With PET-MAD-S 1.6+D3(BJ) (machine-learned potential), we obtain for Ga2AlB3N6 in Amm2, no. 38 (remark: without LO-TO splitting) a top optical phonon of 1490 cm-1.

With LDA, we obtain for Cs2Tl2I3Cl3 in R3m (-1% biaxial strain in the (0001) plane) a mean electron mass of 0.20 m_e.

With PBE, we obtain for ordered In0.5Ga0.5P0.5As0.5 in R3m, no. 160 (+1.5% biaxial strain in the (0001) plane) a lattice constant a of 4.203 Å, a lattice constant c of 20.13 Å, a density of 4.697 g/cm³, a mean distance to the nearest neighbour of 2.474 Å, a shortest distance from P to its first shell of neighbours of 2.385 Å and a longest distance from P to its first shell of neighbours of 2.578 Å.

With MACE-MPA-0 (machine-learned potential), we obtain for NiAs2 in Fm-3m, no. 225 (+1.5% uniaxial strain along [110]) (remark: without LO-TO splitting) a top optical phonon of 140 cm-1.

Calculations on 4H-SiC (started as P63mc) with PET-OMAD-S (machine-learned potential) yield a volume of 10.4 Å³/atom. Measurements on SiC (R3m) find a volume of 10.33 Å³/atom (diffraction).

Calculations on CuIn4 in C2/m, no. 12 with PBEsol yield a volume of 22.4 Å³/atom.

Calculations on NbW2MoSe8 in Pmm2, no. 25 (+0.75% biaxial strain in the (010) plane) with GFN1-xTB (tight binding) yield an energy relative to the unstrained cell of 1.160 meV/atom and a mean in-plane stress, positive in tension of 1.198 GPa.

With r2SCAN, we obtain for In2Ge2O7 in Fd-3m, no. 227 (+1.2% biaxial strain in the (001) plane) a mean electron mass of 0.21 m_e.

Calculations on tetragonal BaO2 in I4/mmm (+3% uniaxial strain along [110]) with HSE06@PBE yield a calculated band gap of 3.83 eV.

Calculations on NaCl-type InTe (-1% biaxial strain in the (001) plane) with r2SCAN (remark: without LO-TO splitting) yield a top optical phonon of 94 cm-1.

With PET-OMat-S (machine-learned potential), we obtain for FeS in Pnma, no. 62 an energy of formation of -0.31 eV/atom. Experimentally, FeS (pyrrhotite) has a formation enthalpy of -23.9 kcal/mol (298 K, iron-rich).

With PBE, we obtain for MoCr2 in Fd-3m, no. 227 (on the lattice of TaCr2) a net moment of 0.00 μB/atom.

With LDA, we obtain for ordered Sc0.75In0.25N in R-3m, no. 166 a calculated smallest direct gap of 1.080 eV.

With PBEsol+SOC, we obtain for MoN in P63mc, no. 186 (at 10 GPa, started as wurtzite) a density of states within about 0.2 eV of the Fermi level of 0.628 states/eV per atom.

With rev-vdW-DF2, we obtain for Ge2SbGaTe5 in P3m1, no. 156 (+0.75% biaxial strain in the (0001) plane) a lattice constant a of 4.226 Å, a lattice constant c of 16.62 Å, a density of 6.295 g/cm³, a mean distance to the nearest neighbour of 2.936 Å, a shortest distance from Sb to its first shell of neighbours of 3.008 Å and a longest distance from Sb to its first shell of neighbours of 3.194 Å.

With PBEsol, we obtain for In2BiSbTe4 in C2/m, no. 12 (remark: without LO-TO splitting) a top optical phonon of 123 cm-1.

With SevenNet-l3i5 (machine-learned potential), we obtain for YSc2N3 in P21/m, no. 11 a bulk modulus of 178 GPa.

Calculations on ordered CoS0.5Se0.5 in P4mm, no. 99 with rev-vdW-DF2 yield a density of states within about 0.2 eV of the Fermi level of 1.093 states/eV per atom, a mean Fermi velocity of 2.325 10⁵ m/s, a spin polarisation near the Fermi level of 24.53 % and a largest spin moment on one atom of 0.213 μB.

With PBEsol, we obtain for LaCuOSe in P4/nmm, no. 129 (-0.8% biaxial strain in the (001) plane) a volume of 17.3 Å³/atom. As measured, unstrained LaCuOSe (P4/nmm) has a volume of 18.19 Å³/atom (diffraction).

Calculations on LiPtFeF6 in P-31c, no. 163 with r2SCAN yield a largest spin moment on one atom of 4.200 μB.

Calculations on Ti5SnN6 in C2/m (+4.5% biaxial strain in the (001) plane) with GFN1-xTB (tight binding) yield an energy relative to the unstrained cell of 35.07 meV/atom and a mean in-plane stress, positive in tension of 12.15 GPa.

Calculations on SrVS3 in P63/mmc with MACE-MPA-0 (machine-learned potential) (remark: without LO-TO splitting) yield a top optical phonon of 360 cm-1.

With PET-MAD-S 1.6 (machine-learned potential), we obtain for SnTiO2Te in Pmm2, no. 25 (at 5 GPa) a volume of 18.1 Å³/atom.

Calculations on MgSnO2 in P4mm (on the lattice of CdSnO2) with PBEsol+D3 yield a calculated band gap of 1.37 eV.

With PBE+D3(BJ), we obtain for L-SbOF in Pnma a volume of 16.4 Å³/atom. Experiment gives it a volume of 16.62 Å³/atom (diffraction).

With LDA, we obtain for an atomically thin sheet of ordered MoS0.5Se1.5 (+1.6% biaxial strain in its plane) (remark: doubtful) an electron affinity of 4.56 eV.

Calculations on Nb2SnS in Imm2 with PBEsol yield a density of states within about 0.2 eV of the Fermi level of 0.420 states/eV per atom and a mean Fermi velocity of 3.425 10⁵ m/s.

Calculations on NaTlCl3 in Fm-3m, no. 225 with rSCAN yield a mean electron mass of 0.29 m_e.

With PBE, we obtain for L12 Pt3Fe in Pm-3m, no. 221 (remark: not the ground state) an elastic constant C12 of 185.2 GPa, an elastic constant C44 of 99.38 GPa, a largest spin moment on one atom of 3.224 μB, a Poisson's ratio (Hill average) of 0.340, a longitudinal speed of sound in a polycrystal of 4.312 km/s and a transverse speed of sound in a polycrystal of 2.123 km/s. When it is measured, the ordered moment is 3.3 μB (for Fe).

With PET-OMAD-S (machine-learned potential), we obtain for Ge2Si5C5 in Cm, no. 8 a volume of 12.6 Å³/atom.

With PBE+D3(BJ), we obtain for SnReS2Se2 in P-6m2, no. 187 an energy of formation of -0.13 eV/atom.

With HSE06@PBE, we obtain for ordered GaP0.4As0.6 in Cm, no. 8 (+1.5% uniaxial strain along [100]) a calculated band gap of 1.67 eV. Experiment gives unstrained GaP0.4As0.6 (alloy, F-43m) a band gap of 1.91 eV (300 K).